r2SCAN+SOC run on (100)-oriented InCuPd2 surface (I4/mmm, no. 139), 10.1 Å thin film finished: surface energy γ = 1.44 J/m²
rMS-RPBEl run on MgTe (R-3m, no. 166), free-standing 2D crystal, 2 monolayers finished: calculated E_g^dir = 3.387 eV; vs expt.: bulk MgTe (F-43m): band gap = 3.5 eV (quoted in the Experimental column of Table 1)
MS1 run on HfZrS2Se2 (P21/m), sheet, 1 layer finished: ionisation energy = 6.11 eV
rVV10 run on B4Te3SeS4 (P1, no. 1) finished: reciprocal of the direction-averaged inverse hole effective mass = 0.195 m_e
rev-vdW-DF2 run on LuOCl (C2/m) finished: average volume per atom = 18.3 Å^3/atom
PET-OMat-S+D3(BJ) (machine-learned potential) run on HfS3 (P21/m), Ge substituting for S (site 3 of 3), 1 in 24 finished: substitution energy E_sub = 4.06 eV
r2SCAN run on MgCd4S3Te2 (I-4m2), (100) surface, 6.5 Å film finished: electron affinity χ = 3.89 eV
r2SCAN run on Al4As3Sb (Cm, no. 8), In_Al defect (site 3 of 6), 1 out of 24 finished: lattice parameter along the a axis = 13.51 Å, b = 8.210 Å, c lattice constant = 9.802 Å, doped-site bond distance d_avg, averaged over the 4 nearest neighbours = 2.659 Å, per-atom volume change ΔV/V_0 = 0.874 %
PBEsol run on BiMnO3 (Pnma), (100) surface, 8.4 Å film finished: surface energy γ = 0.70 J/m²
HSE06 run on (100)-oriented YHOSe surface (P2_1/m, no. 11), 5.1 Å thin film finished: ionisation energy = 5.95 eV
r2SCAN-L run on PdSeS (P3m1, no. 156), free-standing 2D crystal, 3 monolayers finished: electronic DOS in a window of about ±0.2 eV centered on the Fermi energy = 0.344 states/eV per atom
PBEsol run on RbBrF (I4/mmm, no. 139) finished: elastic stiffness constant C44 = 4.20 GPa, Poisson's ratio (Voigt–Reuss–Hill average) = 0.325, longitudinal sound velocity v_l (polycrystalline) = 2.908 km s⁻¹, speed of sound (shear waves, polycrystal) = 1.482 km s⁻¹, elastic Debye temperature θ_D = 166.4 K
r2SCAN+D3(BJ) run on Pt3SnSSe7 (P3m1, no. 156), neutral V_Pt defect (site 3 of 3), 48-site supercell finished: electronic DOS in a window of about ±0.4 eV centered on the Fermi energy = 0.273 states/eV per atom
r2SCAN run on (001)-oriented VTi3O8 surface (Immm, no. 71), 9.7 Å thin film finished: surface energy γ = 0.66 J/m²
r2SCAN run on ZrYN2 (R-3m, no. 166), Ti_Zr defect, 1 out of 7 finished: substitution energy E_sub = 0.74 eV
PBEsol run on (110)-oriented RuTi3 surface (P4/mmm, no. 123), 6.4 Å thin film finished: electronic DOS in a window of about ±0.2 eV centered on the Fermi energy = 1.117 states/eV per atom